DFT results

When MgCd$_{2}$HgTe$_{4}$ (P3m1, No. 156) is calculated with r²SCAN (remark: doubtful: two programs disagree under PBEsol), the c-axis lattice thermal conductivity at 300 K is 1.536 W/(m K).
We ran r²SCAN on Mg2NBr (R-3m) (remark: doubtful: two programs disagree under PBEsol) and found that its c-axis lattice thermal conductivity at 300 K is 3.812 W/(m K).
When rhombohedral barium titanate (-2.4% [1$\bar{1}$00] uniaxial strain) is calculated with GGA-PBEsol (remark: doubtful: two programs disagree under PBEsol), the c-axis lattice thermal conductivity at 300 K is 6.083 W/(m K). Experiment gives unstrained BaTiO3 (P4mm) a thermal conductivity of 2.6 W/(m K) (single crystal, along c, 295 K, frequency-domain thermoreflectance).
We ran r²SCAN on Ga$_{7}$P$_{2}$As$_{3}$Sb$_{2}$ (R3m, No. 160) (remark: doubtful) and found that its c-axis lattice thermal conductivity at 300 K is 13.13 W/(m K).